First-principles data

* Bi2WO6 (Pca21): HSE06+D3 volume 13 Å³ per atom [expt.: volume 13.55 Å³/atom (diffraction)]
* Ba2Fe2O5 (#51): r2SCAN+U volume 15 Å³ per atom
* KAlS2 (#119): r2SCANh volume 23 Å³ per atom
* VPtSi (Pnma), no spin: DFT (r2SCAN) volume 14 Å³ per atom
* PbMnO(BO3) (#62): DFT (r2SCAN) volume 12 Å³ per atom [expt.: volume 12.30 Å³/atom (299 K, diffraction)]
* KGd3S5 (#63): DFT-PBE volume 26 Å³ per atom
* CaNi2Ga2 (I4/mmm): DFT (LDA) volume 16 Å³ per atom
* LiOsO2F2 (#30): DFT (r2SCAN) volume 11 Å³ per atom
* Ti2N (#186): DFT (r2SCAN) volume 12 Å³ per atom [expt.: Ti2N (I41/amd): volume 12.58 Å³/atom (diffraction)]
* AgBe2AlO4 (#164): DFT (r2SCAN) volume 9 Å³ per atom
* ScMnGa (#189): DFT (r2SCAN) volume 18 Å³ per atom
* K2CoH7 (#156): DFT-PBE volume 13 Å³ per atom
* Na2Mn2O(AsO4)2 (#8): r2SCAN+U volume 15 Å³ per atom
* CuPt-ordered Ga2AsP: HSEsol volume 21 Å³ per atom
* Sr2AgAuP2 (#51): DFT (r2SCAN) volume 23 Å³ per atom
* CsLiHfO3 (#63): r2SCAN+rVV10 volume 15 Å³ per atom
* Ag2TeSe2S (#14): HSEsol volume 24 Å³ per atom
* Hf5Ga4Pb (Pmmn): DFT (r2SCAN) volume 20 Å³ per atom
* Na4NiPdP4 (C2/m): DFT (r2SCAN) volume 20 Å³ per atom
* Na2LiAs (#216): DFT (r2SCAN) volume 19 Å³ per atom
* Rb2PdAs2 (#63): HSEsol volume 30 Å³ per atom
* Lu3SeI7 (#156): rev-vdW-DF2 volume 38 Å³ per atom
* Ni2Zn2B (#12): DFT (r2SCAN) volume 11 Å³ per atom
* CrRuRhSb (#216): DFT (r2SCAN) volume 15 Å³ per atom
* LaBr2Cl (#11): r2SCAN+rVV10 volume 29 Å³ per atom
* Li5Fe2Si2O9 (#2): r2SCAN+U volume 8 Å³ per atom
* VO2 (I4/m): r2SCAN+U volume 11 Å³ per atom [expt.: VO2 (P21/c): volume 9.79 Å³/atom (diffraction)]
* Rb2SnTe5 (I4/mcm): DFT (r2SCAN) volume 38 Å³ per atom
* NaMnVO4 (#63): r2SCAN+U volume 12 Å³ per atom [expt.: NaMnVO4 (Pnma): volume 12.49 Å³/atom (293 K, diffraction)]
* AgBiS2 (R-3m): r2SCANh volume 22 Å³ per atom [expt.: AgBiS2 (P-3m1): volume 22.79 Å³/atom (diffraction)]
* NaAc2ReO6 (#225): DFT (r2SCAN) volume 13 Å³ per atom
* SrSn2As2 (#166): r2SCAN+rVV10 volume 28 Å³ per atom [expt.: volume 27.27 Å³/atom (diffraction)]